Calculated properties

According to r²SCAN, a neutral N-site vacancy in tetragonal La3Ni2B2N3 in I4/mmm has a change in total cell magnetization due to one vacancy of 0.93 Bohr magnetons.
According to r²SCAN, orthorhombic Li6Pt2N3 in Amm2 has a formation enthalpy of -0.45 eV atom⁻¹.
At the r²SCAN level, the orthorhombic YMgCo2Ni2 (100) surface in Imm2 shows a WF of 3.66 eV.
According to an optimally tuned hybrid with spin-orbit coupling, stannite Cu2ZnSiTe4 has a calculated electronic band gap of 0.95 eV. In the lab, Cu2ZnSiTe4 (I-42m) shows a band gap of 1.47 eV (stannite, 300 K, direct).
At the r²SCAN level, Ge in an interstitial position in C49 TiSi2 (remark: with the framework broken) shows an interstitial germanium binding energy of -4.94 eV.
According to r²SCAN, without spin-orbit coupling, at 300 K, trigonal CaZn2N2 in P-3m1 has an electron effective mass for density of states calculations of 0.16 mₑ and a m*_DOS,h of 1.37 mₑ.
According to r²SCAN+D4, trigonal Sb3TeSe2 in P-3m1 has a formation enthalpy of -0.19 eV atom⁻¹.
According to r²SCAN, hexagonal BaGeTeO6 in P-6c2 has a theoretical density of 5.46 g cm⁻³, a formation energy with respect to competing phases of -62 meV per atom and an E_coh per atom of 4.76 eV atom⁻¹.
According to r²SCAN, from the Fermi surface, tetragonal Pt2CuAl in P4/mmm has an average unscreened plasma frequency of 4.31 eV.
At the r²SCAN+rVV10 level, trigonal SrGaSnH in P3m1 shows an atomic volume of 21.7 Å³ per atom. In the lab, it shows a volume of 22.59 Å³/atom (diffraction).
According to r²SCAN, cubic CaTa2O6 has an atomic volume of 13.1 Å³ per atom. When CaTa2O6 (Pnma) is measured, the volume is 12.41 Å³/atom (diffraction).
According to r²SCAN, the tetragonal Ba8Ta7ReO16N8 (211) surface in P4mm has a surface formation energy of 1.20 J/m².
At the the study of doping limits (r²SCAN, against HSE06's band edges) level, SrGe(BO3)2 in R-3 shows an n-type doping limit below the CBM of 1.359 eV and a p-type Fermi level limit above Ev of 1.57 eV.
At the r²SCAN level, the chalcopyrite ZnGeSb2 (112) surface (remark: may be polar) shows a surface formation energy of 0.60 J/m².
According to r²SCAN, monoclinic Zr6Mn7 in C2/m has a modulus of elasticity in shear of 54 GPa and an E-modulus of 133 GPa.
At the r²SCAN level, PtCuIn4 in P4/mmm shows a B0 of 86 GPa.
According to HSEsol, triclinic Ga7Al8PbSb16 in P1 has a formation enthalpy of -0.20 eV atom⁻¹.
According to r²SCAN+rVV10, Sn5Te7 in C2/m has a calculated electronic band gap of 0.00 eV.
According to HSE06, tetragonal CaNi2Ge2 in I4/mmm has a calculated electronic band gap of 0.00 eV.
At the r²SCAN level, the monoclinic Sc2Ti3Ge4 (30-2) surface in P2_1/c shows a WF of 3.85 eV.
According to r²SCAN+rVV10, the monoclinic Zn3Al2Te6 (11-1) surface in C2 has a surface formation energy of 0.53 J/m².
According to r²SCAN, for its lowest face, tetragonal La2Ni4ZnSi3 in P-4m2 has a γs of 1.30 J/m² and an electron work function of 3.50 eV.
At the r²SCAN level, Na2Y2B2TeO10 in P21/c shows an atomic volume of 12.1 Å³ per atom. Measurements on it find a volume of 12.00 Å³/atom (293 K, diffraction).
At the LDA level, cubic La4CoIn in F-43m shows a theoretical density of 7.59 g cm⁻³, a formation energy with respect to competing phases of 27 meV per atom and a D(EF) of 1.24 per eV per atom.
According to HSEsol, trigonal BaCu2GeS4 in P3_121 has a calculated electronic band gap of 2.49 eV. In the lab, BaCu2GeS4 (P3121) shows a band gap of 2.47 eV (powder).
At the HSE06 level, tetragonal Ag2HgGeSe4 in I-4 shows a calculated electronic band gap of 0.81 eV.
At the r²SCAN level, monoclinic Na2ZrSiO5 in P2_1/c shows a B0 of 105 GPa.
At the r²SCAN level, cubic MgRh2S4 in Fd-3m shows a B0 of 107 GPa.
At the r²SCAN level, Ag2HfTeO6 in R3 shows a theoretical density of 7.37 g cm⁻³, a formation energy with respect to competing phases of 42 meV per atom and an E_coh per atom of 4.72 eV atom⁻¹.
At the r²SCAN+rVV10 level, the tetragonal Rb2Ba6Sb5HO (100) surface in I4/mcm shows a surface formation energy of 0.51 J/m².
According to r²SCAN, tetragonal LiCaIr4Ge4 in P4/mmm has a formation enthalpy of -0.56 eV atom⁻¹.
At the r²SCANh level, monoclinic Ga24ZrSi7C8N24 in Cm shows an atomic volume of 11.2 Å³ per atom.